{"compound": "tetragonal VCuPd2", "space_group": "I-4m2, no. 119", "method": "HSE12s", "remark": "doubtful", "average volume per atom [A^3/atom]": 14.4}
{"compound": "triclinic Al7P4SbAs2", "space_group": "P1, no. 1", "method": "r2SCAN+SOC", "average volume per atom [A^3/atom]": 22.3}
{"compound": "orthorhombic NaBiSn2O6", "space_group": "Imm2, no. 44", "method": "DFT-PBEsol", "average volume per atom [A^3/atom]": 12.8}
{"compound": "RuAl3", "space_group": "P-3m1", "method": "SG4", "average volume per atom [A^3/atom]": 15.0}
{"compound": "orthorhombic CsYLuF7", "space_group": "Amm2, no. 38", "method": "DFT-PBEsol", "average volume per atom [A^3/atom]": 17.1}
{"compound": "hexagonal SrIn2Ag3", "space_group": "P6/mmm, no. 191", "method": "DFT-r2SCAN", "average volume per atom [A^3/atom]": 23.5}
{"compound": "tetragonal aluminum nitride (AlN)", "space_group": "P4_2/mnm, no. 136", "method": "DFT (LDA)", "average volume per atom [A^3/atom]": 10.7, "expt.": "AlN (P63mc): volume = 10.43 Å³/atom (diffraction)"}
{"compound": "monoclinic Ag2HgSnTeSe3", "space_group": "Cm, no. 8", "method": "PET-OMat-S (machine-learned potential)", "average volume per atom [A^3/atom]": 30.5}